SrNb₂O₆ (strontium metaniobate) (P4/mmm) was studied in HSE06@PBE, where its theoretical min. direct gap equals 4.031 eV. In experiments on SrNb2O6 (P21/c), the band gap is 4.18 eV (powder, UV-vis diffuse reflectance absorption edge).